At the DFT (PBEsol) level, Sn2Sb2O7 [P21/c] shows a volume per atom of 19.0 Å³/atom.
According to MACE-MPA-0 (machine-learned potential), α-silicon nitride has a volume per atom of 10.6 Å³/atom. In experiments on it, the volume is 10.49 Å³/atom (diffraction).